According to PBEsol, InAl₂P₂As (space group I-4m2) has a volume of 23 Å³ per atom.
According to PBE, hexagonal close-packed rhenium has a volume of 15 Å³ per atom. Measurements on Re (P63/mmc) find a volume of 14.71 Å³/atom (diffraction).
According to PBEsol, ScOs2 (space group P63/mmc) has a volume of 16 Å³ per atom.
At the PBEsol level, SrRh2P2 (space group I4/mmm) shows a volume of 18 Å³ per atom.